With DFT (PBEsol), we obtain for Bi_Ge (site 2 of 2) in Ge₃SiO₈ (Cmmm) (1 in every 6 substituted) (remark: doubtful) a theoretical maximum bandgap in the neighbourhood of the Fermi energy of 0.367 eV.

Calculations on Zn_Al in aluminum arsenide (AlAs) (doped with 12.5% zinc) with DFT (PBEsol) yield a theoretical maximum bandgap in the neighbourhood of the Fermi energy of 1.281 eV and a theoretical energy gap between occupied and unoccupied states of 0.000 eV. Measurements on undoped AlAs (F-43m) find a band gap of 2.17 eV (300 K, indirect).

With PW91, we obtain for Ge_Si⁰ (site 2 of 2) in GeSi₃O₈ (C2) (24-site supercell) a theoretical maximum bandgap in the neighbourhood of the Fermi energy of 4.657 eV and a theoretical energy gap between occupied and unoccupied states of 4.657 eV.

With revTPSS, we obtain for Ag_Pb (site 2 of 2) in TiHfPb₂O₆ (R3m) (doped with 25% silver) a theoretical maximum bandgap in the neighbourhood of the Fermi energy of 2.000 eV and a theoretical energy gap between occupied and unoccupied states of 0.192 eV.

Calculations on Te_I (site 1 of 6) in Cu₅AgI₆ (Pm) (doped with 16.7% tellurium) with WC yield a theoretical maximum bandgap in the neighbourhood of the Fermi energy of 0.738 eV and a theoretical energy gap between occupied and unoccupied states of 0.000 eV.

Calculations on rutile tin dioxide with HSE06@PBE yield a theoretical maximum bandgap in the neighbourhood of the Fermi energy of 2.390 eV and a theoretical energy gap between occupied and unoccupied states of 2.390 eV. Experimentally, SnO2 (P42/mnm) has a band gap of 3.7 eV (n-type).

Calculations on Ge₃Si (P6₃mc) with r2SCAN meta-GGA yield a theoretical maximum bandgap in the neighbourhood of the Fermi energy of 0.485 eV and a theoretical energy gap between occupied and unoccupied states of 0.485 eV.

Calculations on Nb₂LiNaO₆ (R3) with HSE06@PBE yield a theoretical maximum bandgap in the neighbourhood of the Fermi energy of 5.069 eV and a theoretical energy gap between occupied and unoccupied states of 5.069 eV.

Calculations on Pb2SnO4 (P42/mbc) with r2SCAN meta-GGA yield a theoretical maximum bandgap in the neighbourhood of the Fermi energy of 2.494 eV and a theoretical energy gap between occupied and unoccupied states of 2.494 eV.

With LAK, we obtain for InScY₂N₄ (R3m) a theoretical maximum bandgap in the neighbourhood of the Fermi energy of 1.444 eV and a theoretical energy gap between occupied and unoccupied states of 1.444 eV.

With DFT (PBE), we obtain for Bi_Y (site 1 of 2) in AlY₂LaO₆ (R3) (1 in every 6 substituted) a theoretical maximum bandgap in the neighbourhood of the Fermi energy of 3.135 eV and a theoretical energy gap between occupied and unoccupied states of 3.135 eV.

With DFT (PBEsol), we obtain for a neutral Sn vacancy in MgSn2Br6 (P-31m) (27-atom cell) a theoretical maximum bandgap in the neighbourhood of the Fermi energy of 1.293 eV and a theoretical energy gap between occupied and unoccupied states of 0.750 eV.

With HSE06 hybrid DFT, we obtain for Sn₂Ge₃Si₃ (Pm) a theoretical maximum bandgap in the neighbourhood of the Fermi energy of 0.246 eV and a theoretical energy gap between occupied and unoccupied states of 0.246 eV.

Calculations on ScCdInO4 (R3m) with vdW-DF-C09 yield a theoretical maximum bandgap in the neighbourhood of the Fermi energy of 1.237 eV and a theoretical energy gap between occupied and unoccupied states of 1.237 eV.

Calculations on a neutral Te vacancy in PbSnSTe (R3m) (28-atom cell) with DFT (PBEsol) yield a theoretical maximum bandgap in the neighbourhood of the Fermi energy of 0.250 eV and a theoretical energy gap between occupied and unoccupied states of 0.000 eV.

Calculations on V_Bi⁰ in BiSbTe₃ (R3m) (35-site supercell) with r²SCAN+D4 yield a theoretical maximum bandgap in the neighbourhood of the Fermi energy of 0.494 eV and a theoretical energy gap between occupied and unoccupied states of 0.000 eV.

Calculations on CaSnO3 (R-3) with HSE06@PBE yield a theoretical maximum bandgap in the neighbourhood of the Fermi energy of 4.741 eV and a theoretical energy gap between occupied and unoccupied states of 4.741 eV. In the lab, it shows a band gap of 4.4 eV (powder, optical absorption).

With DFT (PBE), we obtain for N_C in Al₂CS (R3m) (1 in every 16 substituted) a theoretical maximum bandgap in the neighbourhood of the Fermi energy of 0.963 eV and a theoretical energy gap between occupied and unoccupied states of 0.000 eV.

Calculations on Al₃GaN₄ (P3m1) with revPBE yield a theoretical maximum bandgap in the neighbourhood of the Fermi energy of 3.528 eV and a theoretical energy gap between occupied and unoccupied states of 3.528 eV. Experimentally, Al0.75Ga0.25N (alloy, wurtzite, P63mc) has a band gap of 5.25 eV (film, 300 K, deep-UV photoluminescence).

Calculations on Bi_Sn (site 1 of 2) in Sn₂CdMgO₆ (R3) (1 in every 8 substituted) with r2SCAN meta-GGA yield a theoretical maximum bandgap in the neighbourhood of the Fermi energy of 1.159 eV and a theoretical energy gap between occupied and unoccupied states of 0.000 eV.

With PBE0@PBE, we obtain for Al3GaO6 (Cm) a theoretical maximum bandgap in the neighbourhood of the Fermi energy of 6.541 eV and a theoretical energy gap between occupied and unoccupied states of 6.541 eV. In experiments on Al3GaO6 (alloy, R-3c), the band gap is 7.88 eV (film, XPS energy-loss onset).

Calculations on Ga_Ti in titanium dioxide-II (Pbcn) (doped with 25% gallium) with HSEsol yield a theoretical maximum bandgap in the neighbourhood of the Fermi energy of 2.121 eV, a theoretical energy gap between occupied and unoccupied states of 1.396 eV, a net magnetic moment of the simulation cell (spin only) of 1 μ_B and a maximum local spin moment of 0.423 μ_B. In experiments on TiO2 (Pbcn), the band gap is 3.18 eV (powder, nanostructure, valence-loss EELS and UV-VIS diffuse reflectance).

Calculations on W2S3Se (P3m1) with DFT (PBE) yield a theoretical maximum bandgap in the neighbourhood of the Fermi energy of 0.819 eV and a theoretical energy gap between occupied and unoccupied states of 0.819 eV.

Calculations on GaBP₂ (R3m) with HSE06@PBE (remark: doubtful) yield a theoretical maximum bandgap in the neighbourhood of the Fermi energy of 1.228 eV and a theoretical energy gap between occupied and unoccupied states of 1.228 eV.

Calculations on Cᵢ⁰ in HfSi₄C₅ (I4̄) (40-site supercell) with DFT (PBEsol) yield a theoretical maximum bandgap in the neighbourhood of the Fermi energy of 0.528 eV and a theoretical energy gap between occupied and unoccupied states of 0.528 eV.

With HSE06@PBE, we obtain for cesium fluorosilicate (Cs₂SiF₆) (Fm3̄m) a theoretical maximum bandgap in the neighbourhood of the Fermi energy of 9.376 eV and a theoretical energy gap between occupied and unoccupied states of 9.376 eV.

Calculations on chromium trioxide (CrO₃) (Ama2) with r²SCAN+D3(BJ) yield a theoretical maximum bandgap in the neighbourhood of the Fermi energy of 2.001 eV and a theoretical energy gap between occupied and unoccupied states of 2.001 eV. Experimentally, it has an optical gap of 2.0 eV.

Calculations on Hᵢ⁰ in MoWSe₂Te₂ (P3m1) (24-site supercell) with DFT (PBEsol) yield a theoretical maximum bandgap in the neighbourhood of the Fermi energy of 0.317 eV and a theoretical energy gap between occupied and unoccupied states of 0.000 eV.

Calculations on Ga_Ge (site 2 of 2) in ZnMgGe₂O₆ (R3) (doped with 25% gallium) with DFT (PBE) yield a theoretical maximum bandgap in the neighbourhood of the Fermi energy of 2.605 eV and a theoretical energy gap between occupied and unoccupied states of 0.000 eV.

With HSE06@PBE, we obtain for Te_Se⁰ (site 1 of 4) in Mo₄S₃Se₄Te (Pm) (24-site supercell) a theoretical maximum bandgap in the neighbourhood of the Fermi energy of 1.082 eV and a theoretical energy gap between occupied and unoccupied states of 1.082 eV.

With HSE06 hybrid DFT, we obtain for Fe substituting for Cd (site 2 of 2) in AgCd2AlTe4 (Amm2) (25% Fe) a theoretical maximum bandgap in the neighbourhood of the Fermi energy of 1.104 eV, a theoretical energy gap between occupied and unoccupied states of 1.104 eV, a net magnetic moment of the simulation cell (spin only) of 4 μ_B and a maximum local spin moment of 3.542 μ_B.

Calculations on rock-salt calcium sulfide with DFT (PBEsol) yield a theoretical maximum bandgap in the neighbourhood of the Fermi energy of 2.159 eV and a theoretical energy gap between occupied and unoccupied states of 2.159 eV. When it is measured, the band gap is 4.41 eV.